First-principles data

PtCu3 (space group Pm-3m)
functional: r²SCAN
volume per atom: 13 A^3/atom

chalcopyrite LiGaTe<sub>2</sub> (space group I-42d)
functional: LDA
volume per atom: 28 A^3/atom

Ir
functional: RPBE
volume per atom: 15 A^3/atom
expt.: volume = 14.15 Å³/atom (diffraction)

hexagonal SrSb (space group P-62m)
functional: LDA
volume per atom: 35 A^3/atom

rhombohedral AlBP<sub>2</sub> (space group R3m)
functional: PBEsol
volume per atom: 16 A^3/atom

rhombohedral C (space group R-3m), -4.5% biaxial strain in the (0001) plane
functional: GFN1-xTB (tight binding)
volume per atom: 8 A^3/atom
expt.: unstrained C (Fd-3m): volume = 5.67 Å³/atom (313 K, diffraction)

hexagonal Ti<sub>2</sub>RuC (space group P6<sub>3</sub>/mmc)
functional: PBEsol
volume per atom: 12 A^3/atom

tetragonal Ge<sub>2</sub>SiC (space group P-4m2), -3% uniaxial strain along [001]
functional: GFN1-xTB (tight binding)
volume per atom: 18 A^3/atom

ScNi2In (space group Fm-3m)
functional: PBEsol
volume per atom: 15 A^3/atom

LiInSi (space group F-43m)
functional: rVV10
volume per atom: 21 A^3/atom

beta1-Cu<sub>3</sub>Al
functional: PBE
volume per atom: 13 A^3/atom

ZnSiN2 (space group R3m), +4.5% biaxial strain in the (11-20) plane
functional: PBE
volume per atom: 12 A^3/atom

orthorhombic Co<sub>4</sub>HfZrSi<sub>4</sub> (space group Cmmm)
functional: LDA
volume per atom: 13 A^3/atom

O1-LiTiS<sub>2</sub>, +1.6% biaxial strain in the (11-20) plane
functional: PBEsol
volume per atom: 16 A^3/atom
expt.: unstrained LiTiS2 (P-3m1): volume = 16.03 Å³/atom (diffraction)

tetragonal B<sub>2</sub>NAs (space group P-4m2)
functional: rev-vdW-DF2
volume per atom: 10 A^3/atom

Sr2Bi (space group I4/mmm)
functional: PET-OMAD-S (machine-learned potential)
volume per atom: 38 A^3/atom
expt.: volume = 36.98 Å³/atom (diffraction)